DFT results

1. Cu1 La2 P2 Pt1 [P6̄m2, #187]: SevenNet-l3i5 (machine-learned potential) (remark: without LO-TO splitting) highest optical phonon frequency at Γ 283 cm-1
2. Cl6 Cs2 Ir1 Na1 [P3̄m1, #164]: PET-OMAD-S (machine-learned potential) Hill shear modulus 4.56 GPa, VRH Young's modulus 11.59 GPa, elastic stiffness constant C11 22.69 GPa, elastic stiffness constant C12 6.76 GPa, elastic stiffness constant C13 0.94 GPa, elastic stiffness constant C33 16.24 GPa
3. Ca2 O8 Sn3 [C2/m, #12], under uniaxial strain of -1% in the [010] direction: HSE06 hybrid DFT calculated bandgap 4.36 eV
4. Ga4 Sc3 Si2 [P6̄2m, #189]: DFT (PBEsol) atomic volume 16.9 Å³/atom
5. B4 Ga3 P7 [I4̄m2, #119], -2% biaxial strain parallel to (100): HISS atomic volume 14.3 Å³/atom
6. Pt2 S2 Se4 Ti1 [P3m1, #156], -0.5% biaxial strain parallel to (0001): HSE06+D3(BJ) atomic volume 19.1 Å³/atom
7. C4 Sn2 Ta1 Ti1 [P3m1, #156]: DFT (PBEsol) formation energy 0.43 eV atom⁻¹
8. Cs2AgRhCl6 [Fm-3m]: r2SCAN meta-GGA (remark: doubtful) low-frequency dielectric constant 7.8
9. Mg2 O1 S1 [Cmmm, #65], sheared by +5.4% between the [010] and [100] axes: DFT-LDA calculated E_g^dir 2.036 eV
10. Sc2GaN3 [Pmmn]: B1WC calculated bandgap 1.83 eV
11. K2 Li2 Te4 Ti1 [C222, #21]: SCAN+rVV10 atomic volume 32.4 Å³/atom
12. Cd1 Cu2 Se4 Si1 [Pmn2₁, #31]: PET-OMat-S (machine-learned potential) (remark: without LO-TO splitting) highest optical phonon frequency at Γ 391 cm-1
13. H4 Rb4 S3 Te1 [Cm, #8]: DFT (PBEsol) (remark: without LO-TO splitting) highest optical phonon frequency at Γ 3957 cm-1
14. Rh1 S2 Te1 [C2/m, #12], +0.8% biaxial strain parallel to (001): PET-OMat-S (machine-learned potential) atomic volume 21.7 Å³/atom
15. Ag3 La2 Sc1 [P4/mmm, #123]: HSE06 hybrid DFT min. optical phonon freq. at Γ (imag. as negative) 54.14 cm-1
16. Au1 Ga1 Te2 [I4̄2d, #122]: rev-vdW-DF2 formation energy -0.16 eV atom⁻¹
17. In3GaN2As2 [Amm2]: vdW-DF2 atomic volume 22.7 Å³/atom
18. Bi1 F1 Te1 [P3m1, #156]: r²SCAN+D3(BJ) formation energy -1.23 eV atom⁻¹
19. Al1 C2 In1 Ti4 [P6̄m2, #187]: DFT (PBEsol) mean density of states in a window of roughly ±0.2 eV centred on E_F 0.316 states/eV per atom, Hill shear modulus 112.8 GPa, VRH Young's modulus 267.9 GPa, elastic stiffness constant C11 312.5 GPa, elastic stiffness constant C12 70.45 GPa, elastic stiffness constant C13 62.40 GPa
20. K2TlPO4 [Imm2]: mTASK (remark: doubtful) hole effective mass m_h* harmonically averaged over directions 1.464 m_0
21. Mo1 Ni2 Si2 [P4/mbm, #127]: r2SCAN meta-GGA formation energy -0.43 eV atom⁻¹
22. Br1 Mg1 Sb1 Se2 [C2/m, #12]: PET-OMat-S (machine-learned potential) min. optical phonon freq. at Γ (imag. as negative) 41.68 cm-1, average κ_L at 300 K 1.165 W/(m·K), isotropic average of the lattice thermal conductivity tensor at 300 K in the absence of isotopic disorder 1.173 W/(m·K)
23. IrGa2 [Fm-3m]: DFT (PBEsol) mean density of states in a window of roughly ±0.2 eV centred on E_F 0.425 states/eV per atom, mean magnitude of the group velocity on the Fermi surface 8.731 10⁵ m/s, Hill shear modulus 28.22 GPa, VRH Young's modulus 79.71 GPa, elastic stiffness constant C11 178.6 GPa, elastic stiffness constant C12 138.0 GPa
24. Al1 Fe1 Ni1 Ta1 [F4̄3m, #216], with the lattice vectors of TaFeIrAl: r2SCAN meta-GGA mean density of states in a window of roughly ±0.2 eV centred on E_F 0.251 states/eV per atom, mean magnitude of the group velocity on the Fermi surface 3.375 10⁵ m/s, spin polarisation in the vicinity of the Fermi level 70.98 %, maximum local spin moment 1.606 Bohr magnetons
25. Pt1 S2 Sn1 Te2 [P3m1, #156]: r²SCAN+D3(BJ) min. optical phonon freq. at Γ (imag. as negative) 25.05 cm-1
26. Cs3 H4 Rb1 Se4 [P1, #1]: DFT (PBEsol) ε_∞ (isotropic average) 3.199, long-wavelength refractive index n_∞ averaged over polarisation directions 1.789
27. Ir1 Mg1 Sc2 [Fm3̄m, #225]: optB88-vdW calculated bandgap 0.00 eV
28. wurtzite cadmium sulfide [P6₃mc, #186], at 6 GPa: PET-OMat-S (machine-learned potential) atomic volume 23.9 Å³/atom [experiment: CdS (P63mc) at ambient pressure: volume 25.12 Å³/atom (diffraction)]
29. C2 Si1 Ta1 [Pmn2₁, #31]: LAK mean density of states in a window of roughly ±0.2 eV centred on E_F 0.293 states/eV per atom
30. SrCe3Hg4 [Im-3m]: PET-OMat-S (machine-learned potential) atomic volume 29.9 Å³/atom
31. Ba1 Si1 Sn1 Zn2 [I4mm, #107]: r²SCAN+SOC atomic volume 23.1 Å³/atom
32. Al2 C2 Sr1 [P3̄m1, #164]: r2SCAN meta-GGA θ_D^el 714.4 K